Simulation summary

PET-MAD-S 1.6 (machine-learned potential) run on aluminum selenide (space group Imm2, No. 44) finished: mean κ_lat (T = 300 K) = 10.71 W/mK, orientation-averaged phonon thermal conductivity at room temperature for isotopically pure material = 11.37 W/mK
r²SCAN+D3(BJ)-ATM run on Cd2BeZnS2Se2 (space group Pm, No. 6) finished: direction-averaged hole mass m_h (harmonic mean) = 0.426 m0
r2SCAN run on PtPd3Mn4 (space group I4/mmm, No. 139), -3.6% [100] uniaxial strain, lateral dimensions fixed finished: average nearest-neighbor distance = 2.650 Å, smallest first-neighbour distance of manganese = 2.648 Å, largest Mn–ligand distance in the first coordination shell = 2.841 Å
SevenNet-l3i5 (machine-learned potential) run on KAg2YCl6 (space group R-3, No. 148) finished: ΔE_f = -1.55 eV per atom
LDA (VWN) run on 1T-ZrTe2 (space group P-3m1) finished: electronic density of states near the Fermi level (within about 0.2 eV) = 0.324 states/eV per atom, mean magnitude of the group velocity on the Fermi surface = 4.387 10⁵ m/s
r²SCAN+rVV10 run on NaFePb2O6 (space group R3, No. 146) (remark: doubtful: the gap is so narrow that the bands may be crossed or inverted) finished: theoretical band-gap energy = 0.03 eV
r²SCAN+rVV10 run on CuInSiGeO6 (space group R3, No. 146) finished: ΔE_f = -1.78 eV per atom
PBEsol run on ZrMn2 (space group I4/mmm, No. 139) finished: theoretical band-gap energy = 0.00 eV
HSE06 run on Zr3AgZn2 (space group P4/mmm), +0.8% biaxial strain in the (001) plane finished: volume per atom = 19.1 A^3/atom
HSE06 run on Lu2Zn2Al4SiGe (space group Amm2, No. 38), in the unit cell of La2Zn2Al4SiGe finished: theoretical band-gap energy = 0.00 eV
r2SCAN run on Na2ScInBr6 (space group R3, No. 146) finished: ΔE_f = -1.75 eV per atom
MGGAC run on MgCdZn2Te3Se (space group Cm, No. 8) finished: direction-averaged hole mass m_h (harmonic mean) = 0.387 m0
PBEsol run on Sc6HfZrCu4 (space group I4/mmm, No. 139) finished: volume per atom = 18.5 A^3/atom
PBEsol run on Sr2PCl (space group R-3m, No. 166) finished: low-frequency dielectric constant = 13.7
PET-OMAD-S+D3(BJ) (machine-learned potential) run on β-NaFeO2-type magnesium tin nitride finished: ΔE_f = -0.55 eV per atom
r²SCAN+D3(BJ)-ATM run on InAl2P3 (space group Cc) (remark: doubtful: it includes the strain energy of another functional's geometry) finished: ΔE_f = -0.61 eV per atom
PET-OMat-S (machine-learned potential) run on In4BP5 (space group R3m, No. 160) finished: C44 = 29.70 GPa, Hill-averaged Poisson ratio = 0.347, estimated Vickers hardness (empirical correlation) = 3.316 GPa, longitudinal sound speed in the polycrystalline material = 4.609 km s⁻¹, transverse sound velocity v_t of the polycrystalline aggregate = 2.230 km s⁻¹, Debye temperature derived from elastic moduli = 260.5 K
GFN1-xTB (tight binding) run on beryllium selenide (space group P4_2/mnm, No. 136), under uniaxial strain of +2% in the [001] direction (remark: without LO-TO splitting) finished: ω_max(Γ) = 602 cm^-1 [experimental value: BeSe (F-43m): highest zone-centre phonon 501 cm⁻¹ (film, Raman scattering)]
LDA run on MgHgZn2Te4 (space group P3m1, No. 156) (remark: doubtful: it includes the strain energy of another functional's geometry) finished: ΔE_f = -0.40 eV per atom
r2SCAN run on ordered AlSb0.75P0.25 (space group P-43m, No. 215) finished: crystallographic density D_x = 3.880 g/cm3, average nearest-neighbor distance = 2.524 Å, lattice parameter along the a axis = 5.998 Å, Al–neighbour distance averaged over the 4 closest atoms = 2.600 Å
PBEsol run on Bi2ScO4F (space group C2/m, No. 12) finished: G_VRH = 39.86 GPa, E_VRH = 106.6 GPa, Hill-averaged Poisson ratio = 0.337, longitudinal sound speed in the polycrystalline material = 4.382 km s⁻¹, transverse sound velocity v_t of the polycrystalline aggregate = 2.174 km s⁻¹
TASK run on TaRuAs (space group F-43m, No. 216) finished: electron effective mass = 0.32 m0
HSE06+D3(BJ) run on LaY2F3At6 (space group Cm, No. 8) finished: theoretical minimum direct band gap = 2.833 eV
LAK run on TiPd3 (space group I4/mmm, No. 139) finished: electronic density of states near the Fermi level (within about 0.4 eV) = 0.558 states/eV per atom
HISS run on Ti2Ni3Pd3 (space group C222, No. 21) finished: theoretical band-gap energy = 0.00 eV
PBEsol run on FePb2 (space group I4/mcm, No. 140) finished: volume per atom = 21.3 A^3/atom
PBEsol run on RhB (space group P-6m2) (remark: doubtful) finished: Drude plasma frequency for light polarized along c = 2.703 eV
PET-OMAD-S (machine-learned potential) run on Ta3W4Ru (space group Pmm2) finished: G_VRH = 93.48 GPa, E_VRH = 250.0 GPa, Hill-averaged Poisson ratio = 0.337, longitudinal sound speed in the polycrystalline material = 4.665 km s⁻¹, transverse sound velocity v_t of the polycrystalline aggregate = 2.312 km s⁻¹, Debye temperature derived from elastic moduli = 304.3 K
MACE-MPA-0+D3(BJ) (machine-learned potential) run on Cd3In2GaP3Se3 (space group Cm, No. 8) finished: lowest optical-branch frequency at the BZ center (negative for an imaginary mode) = 42.34 cm^-1
PBEsol run on In2SnTe4S (space group P1, No. 1) finished: direction-averaged hole mass m_h (harmonic mean) = 0.237 m0, G_VRH = 8.57 GPa, E_VRH = 21.83 GPa, highest Gamma-point phonon wavenumber of the calculated cell = 274.4 cm^-1, Hill-averaged Poisson ratio = 0.274, longitudinal sound speed in the polycrystalline material = 2.306 km s⁻¹
PET-OMAD-S (machine-learned potential) run on Pd4Zn2CdSn (space group P4/mmm, No. 123) (remark: doubtful: it relaxed to a cell whose proportions differ from the given one's by over 8%) finished: ΔE_f = -0.49 eV per atom
vdW-DF2 run on hafnium nitride bromide (space group Pmmn, No. 59) finished: volume per atom = 22.7 A^3/atom [experimental value: volume 21.12 Å³/atom (diffraction)]